compound; space group; case; method; result; expt.
cubic AlBe4Fe; F-43m, No. 216; double counting: fixed, kelvin: 600; PBEsol+DMFT at 600 K with a fixed double counting, paramagnetic; "energy gap from paramagnetic DMFT 0.0 eV; DMFT mass enhancement 1.5; Sommerfeld parameter γ per f.u. in dynamical mean-field theory (DMFT) 15.1 mJ/(mol K²); largest long-lived local moment along one axis in paramagnetic DMFT 0.5 Bohr magnetons; largest equal-time local moment along one axis in DMFT 1.69 Bohr magnetons"; -
tetragonal Ac2BaO7Sc2; I4/mmm, No. 139; -; DFT-PBE; ΔHf -3.34 eV per atom; -
monoclinic FeO10Sr9; C2/m, No. 12; -; r2SCAN+U; magnetic moment per atom 0.00 Bohr magnetons per atom; -
cubic Co4Fe3S; Im-3m, No. 229; -; DFT-PBE; "theoretical density 7.77 g cm⁻³; energy above the lowest-energy combination of other phases 265 meV per atom; energy of cohesion 4.65 eV per atom; DOS at the Fermi level 0.75 per eV per atom"; -
monoclinic Co3KSe6; Cm, No. 8; -; the learned potential PET-OMATPES, at its own relaxed structure and not DFT's; "mean atomic volume of the MLFF-optimized structure 24.37 Å³ per atom; E_f (MLIP energies, MLIP-relaxed geometries) -0.532 eV per atom; machine-learned force field energy above the hull of competing phases at MLFF-optimised geometries -9 meV per atom"; -
trigonal NNaO2Sc2; P-3m1, No. 164; -; DFT-r2SCAN; V/N 11.6 Å³ per atom; -
tetragonal BePScSi; P4/nmm, No. 129; -; DFT-r2SCAN; calculated bandgap energy 0.00 eV; -
SrTa2O6; Pbam; -; DFT-PBE; V/N 13.8 Å³ per atom; SrTa2O6 (Pnma): volume 13.12 Å³/atom (diffraction)